Simulation summary

According to hybrid DFT (HSE06), Sc3Hf2ZrRu3Ir3 [Imm2] (-2.25% biaxial strain in the (010) plane) has a density of states within about 0.4 eV of the Fermi level of 0.172 states/eV per atom.
At the r2SCAN+D3(BJ)-ATM level, monoclinic ReWS2Te2 [Cm] shows a density of states within about 0.4 eV of the Fermi level of 0.183 states/eV per atom.
At the r2SCAN+D3(BJ) level, C8H5ClN4 [P-1] (-0.5% biaxial strain in the (001) plane) shows a hole mass (harmonic mean over directions) of 2.008 m_e, an energy relative to the unstrained cell of 0.120 meV/atom and a mean in-plane stress, positive in tension of -0.166 GPa.
According to PBEsol+DMFT, tetragonal WNb3Ta4 [P4/mmm] has a largest lasting moment of a d shell in the paramagnet of 0.132 μB, a largest instantaneous moment of a d shell of 1.737 μB and a mass enhancement of the quasiparticles of 1.048.
According to DFT (r2SCAN), rhombohedral Ga3Co4Ge [R3] has a net moment of 0.40 μB/atom.
According to DFT (r2SCAN), Nb2MnIr2NiAl2 [P-4m2] (remark: without LO-TO splitting) has a top optical phonon of 352 cm-1.
At the DFT-PBEsol level, orthorhombic CoV11 [Immm] (+1.2% uniaxial strain along [001]) shows a volume of 12.6 Å³/atom.
At the DFT (r2SCAN) level, Ag5Al4 [P-1] (+1.5% uniaxial strain along [001]) shows a longest distance from Ag to its first shell of neighbours of 2.962 Å and a mean transverse strain of -0.442 %.
According to hybrid DFT (HSE06), triclinic Bi2SO5 [P1] (at 7.5 GPa) has a theoretical smallest direct gap of 4.175 eV and a hole mass (harmonic mean over directions) of 1.278 m_e.
According to DFT-PBEsol, cubic Fe3NbTe4 [P-43m] has an energy of formation of 0.07 eV/atom.
At the optB88-vdW level, orthorhombic AuAgS [Ima2] (P1 order with 50% unlike pairs) (remark: doubtful: it includes the strain energy of another functional's geometry) shows an energy relative to the P21/m order of 17.50 meV/atom.
According to HSE06+D3, triclinic C12H10As2Te2 [P1] has a theoretical smallest direct gap of 1.817 eV and a hole mass (harmonic mean over directions) of 0.887 m_e.
At the hybrid DFT (HSE06) level, Au2InSeS2 [Cc] (on the lattice of Cu2InSeS2) shows a density of states within about 0.4 eV of the Fermi level of 0.308 states/eV per atom.
According to DFT-PBEsol, rhombohedral Ga4NiCo2Y [R-3m] (-1% uniaxial strain along [0001]) has a density of states within about 0.2 eV of the Fermi level of 0.578 states/eV per atom, an energy relative to the unstrained cell of 0.650 meV/atom and a uniaxial stress, positive in tension of -1.439 GPa.
At the MACE-MPA-0 (machine-learned potential) level, hexagonal Co3Ti2Si [P6_3/mmc] shows a shear modulus (Hill average) of 76.73 GPa, a Young's modulus (Hill average) of 204.3 GPa, an elastic constant C11 of 368.8 GPa, an elastic constant C12 of 139.8 GPa, an elastic constant C13 of 127.2 GPa and an elastic constant C33 of 302.1 GPa.
According to HSE06+D3, orthorhombic CSe [Pnma] has a theoretical smallest direct gap of 4.263 eV.
According to PET-OMat-S (machine-learned potential), tetragonal Ir4NbMg3 [I4/mmm] has a bulk modulus of 166 GPa.
According to DFT-PBEsol, tetragonal CuPtZr4 [I422] (+2% biaxial strain in the (100) plane, other dimensions held) has a density of states within about 0.2 eV of the Fermi level of 1.135 states/eV per atom, an energy relative to the unstrained cell of 12.68 meV/atom and a mean in-plane stress, positive in tension of 5.208 GPa.
At the PET-OMat-S (machine-learned potential) level, tetragonal Hg3Mg2S4Se [I-4m2] shows a volume of 26.1 Å³/atom.
At the DFT-PBEsol level, BaRhCoSnSi [Imm2] (on the lattice of SrRhCoSnSi) shows a mean distance to the nearest neighbour of 2.536 Å and a mean distance from the Ba site to its 22 nearest neighbours of 3.573 Å.
According to DFT (r2SCAN), trigonal Ga3InPSb3 [P3m1] has a volume of 28.2 Å³/atom.
According to BEEF-vdW, orthorhombic CoOBr [Pmmn] has a theoretical band gap of 0.00 eV.
At the hybrid DFT (HSE06) level, Y2Pt2In [P4/mbm] (+3% biaxial strain in the (001) plane) shows an energy relative to the unstrained cell of 20.67 meV/atom and a mean in-plane stress, positive in tension of 4.861 GPa.
According to B3LYP, Ag2ZnSiSSe3 [Cm] has a theoretical band gap of 2.23 eV.
At the DFT-PBEsol level, monoclinic HfPbLaAs3 [P2_1/m] shows a mean distance from the Pb site to its 8 nearest neighbours of 3.139 Å.
Measurements on AgAlS2 (P3m1) find a volume of 18.14 Å³/atom (diffraction). According to PET-OMat-S (machine-learned potential), tetragonal AgAlS2 (silver aluminum sulfide) [P-4m2] has a volume of 21.6 Å³/atom.
According to hybrid DFT (HSE06), orthorhombic AlCd2AgSe4 [Pmm2] (remark: doubtful: it includes the strain energy of another functional's geometry) has an energy relative to the I-42m order of 63.21 meV/atom.
According to vdW-DF-cx, SrO2 [C2/c] (remark: doubtful: the differences between the cells may be largely numerical noise or rounding) has a mean electron mass of 1.19 m_e.
According to r2SCAN+D3(BJ), monoclinic SnTeS4 [P2/m] has a volume of 23.8 Å³/atom.
Experimentally, unstrained Pb3Ba (Mg3In type, R-3m) has a density of 9.62 g/cm³ (single crystal, X-ray density, single-crystal X-ray diffraction). Experimentally, unstrained Pb3Ba (hR36, R-3m) has a = 7.298, c = 25.765 Å. At the DFT (r2SCAN) level, rhombohedral Pb3Ba [R-3m] (+1.6% biaxial strain in the (0001) plane) shows a lattice constant a of 7.541 Å, a lattice constant c of 25.57 Å, a density of 9.008 g/cm³, a mean distance to the nearest neighbour of 3.394 Å, a shortest distance from Pb to its first shell of neighbours of 3.201 Å and a longest distance from Pb to its first shell of neighbours of 4.340 Å.
At the hybrid DFT (HSE06) level, cubic YOH [F-43m] (on the lattice of LaOH) shows a mean electron mass of 0.64 m_e.
Experiment gives unstrained WSc6O12 (R-3) a volume of 11.64 Å³/atom (diffraction). At the hybrid DFT (HSE06) level, rhombohedral WSc6O12 [R-3] (+2% uniaxial strain along [1-100]) shows a volume of 11.5 Å³/atom.